ordered Mg₀.₅Cd₀.₅SnO₂ (#38) was studied in MACE-MPA-0 (machine-learned potential) (remark: doubtful: it relaxed to a cell whose proportions differ from the given one's by over 8%), where its volume equals 17.0 Å³ per atom.
Within PW91, Sr2ZrTiO6 (I4/m) is found to have a volume of 13.2 Å³ per atom.
A15 trimolybdenum silicide (#223) was studied in TPSS (remark: doubtful), where its density of states within about 0.2 eV of the Fermi level equals 0.502 states/eV per atom.
Within PET-MAD-S 1.6 (machine-learned potential), InAlNSb (Cm) (remark: without LO-TO splitting) is found to have a top optical phonon of 726 cm⁻¹.
Within DFT (PBEsol), TaLi₂SbO₆ (#146) is found to have a volume of 10.4 Å³ per atom.
Within DFT (PBEsol), Sn₂Cu₃Ni₃ (#38) is found to have an energy of formation of -0.13 eV per atom.
Within DFT (PBEsol), ZnSbAsO (P4/nmm) (at 6 GPa) is found to have a volume of 15.6 Å³ per atom.
FeGeSi₃ (#62) was studied in DFT (PBE), where its energy of formation equals 0.14 eV per atom.
cubic perovskite barium metastannate ((110) biaxial strain, ε = +1.2%) was studied in PET-OMAD-S (machine-learned potential) (remark: without LO-TO splitting), where its top optical phonon equals 597 cm⁻¹. As measured, BaSnO3 (cubic perovskite, Pm-3m) has a highest zone-centre phonon of 723 cm⁻¹ (single crystal, LO3 mode, flux-grown, far-IR spectroscopy).
Pb₃MgO₄ (#107) ((001) biaxial strain, ε = +1.5%) was studied in rev-vdW-DF2, where its strain normal to the (001) plane equals -2.819 %.
Al₃Ga₂InN₆ (#8) (-1.5% uniaxial deformation along [100]) was studied in MACE-MPA-0 (machine-learned potential), where its volume equals 11.7 Å³ per atom.
Within CHGNet 0.3.0 (machine-learned potential), ε-FeSi (P213) (-0.5% biaxial strain in the (111) plane) is found to have a volume of 10.9 Å³ per atom.
Within WC, zinc-blende mercury monoxide is found to have an energy of formation of -0.36 eV per atom. Measurements on HgO (montroydite (red, orthorhombic), Pnma) find a formation enthalpy of -90.83 kJ/mol (298.15 K).
Within DFT (PBEsol), monoclinic HfO2 (P21/c) (-0.5% biaxial strain in the (010) plane) is found to have an energy relative to the unstrained cell of 0.574 meV/atom and a mean in-plane stress, positive in tension of -1.246 GPa.
Na2Re2AsP (P4mm) was studied in PET-OMat-S (machine-learned potential), where its lowest optical phonon at the zone centre (negative if imaginary) equals 76.76 cm⁻¹.
zinc telluride (ZnTe) (#216) was studied in PBE+D3(BJ), where its calculated band gap equals 1.31 eV. When ZnTe (F-43m) is measured, the band gap is 2.25 eV (zinc blende).
Within DFT-LDA, Pb2ZnI6 (P3m1) is found to have a calculated band gap of 1.31 eV.
strontium nitride iodide (Sr₂NI) (#166) was studied in DFT (PBE) (remark: without LO-TO splitting), where its top optical phonon equals 341 cm⁻¹.
Within DFT-LDA, PbSi₅C₆ (#156) ((0001) biaxial strain, ε = -1.2%) is found to have an energy relative to the unstrained cell of 5.477 meV/atom and a mean in-plane stress, positive in tension of -6.741 GPa.
GaAlP2 (R3m) (+1.2% biaxial strain in the (0001) plane) was studied in DFT (PBE), where its volume equals 21.5 Å³ per atom.
CoIr₂Ru (#12) ((001) in-plane biaxial strain of +1.6%, no out-of-plane cell relaxation) was studied in BLYP, where its density of states within about 0.2 eV of the Fermi level equals 1.219 states/eV per atom, its mean Fermi velocity equals 4.083 10⁵ m/s, its spin polarisation near the Fermi level equals -9.24 % and its largest spin moment on one atom equals 1.239 μB.
SnPtS4 (P2/m) (-1% biaxial strain in the (100) plane) was studied in PBE+D3(BJ), where its lattice constant a equals 5.379 Å, its lattice constant b equals 3.596 Å, its lattice constant c equals 6.194 Å, its density equals 6.127 g/cm³, its mean distance to the nearest neighbour equals 2.423 Å and its shortest distance from Pt to its first shell of neighbours equals 2.398 Å.
carborundum (SiC) (#187) was studied in DFT (PBEsol), where its volume equals 10.9 Å³ per atom. When SiC (R3m) is measured, the volume is 10.34 Å³/atom (diffraction).
wurtzite Si₀.₅Ge₀.₅ (-1.5% uniaxial deformation along [11-20]) was studied in PET-OMAD-S (machine-learned potential), where its lowest optical phonon at the zone centre (negative if imaginary) equals 66.71 cm⁻¹.
HfSiC₂ (#156) was studied in r2SCAN meta-GGA, where its bulk modulus equals 174 GPa.
ordered Si₀.₅Ge₀.₅OS (#65) was studied in MACE-MPA-0 (machine-learned potential), where its shear modulus (Hill average) equals 57.88 GPa and its Young's modulus (Hill average) equals 143.7 GPa.
ordered GaTe₀.₅Se₀.₅ (#164) was studied in PBE+D3(BJ), where its bulk modulus equals 28 GPa.
Heusler Co₂FeSi was studied in DFT (PBE), where its mean Fermi velocity equals 3.655 10⁵ m/s and its largest spin moment on one atom equals 3.016 μB. Experimentally, it has an ordered moment of 2.6 μB (L2_1 full Heusler, for Fe, 300 K, XMCD at L2).
KBr (Pm-3m) was studied in DFT (PBEsol), where its lattice constant a equals 3.932 Å, its density equals 3.249 g/cm³, its mean distance to the nearest neighbour equals 3.406 Å, its shortest distance from K to its first shell of neighbours equals 3.406 Å and its longest distance from K to its first shell of neighbours equals 3.406 Å. In experiments on KBr (rocksalt, Fm-3m), the density is 2.75 g/cm³.
Hf₃SSe₅ (#156) (at a pressure of 2 GPa) was studied in PBE0, where its calculated band gap equals 1.38 eV.
Within PET-MAD-S 1.6 (machine-learned potential), GaCuSeTe (#24) ((001) biaxial strain, ε = +2%) is found to have an energy relative to the unstrained cell of 3.922 meV/atom and a mean in-plane stress, positive in tension of 1.285 GPa.
Within SCAN, Pt3Al (Pm-3m) is found to have a density of states within about 0.2 eV of the Fermi level of 0.526 states/eV per atom and a mean Fermi velocity of 4.048 10⁵ m/s.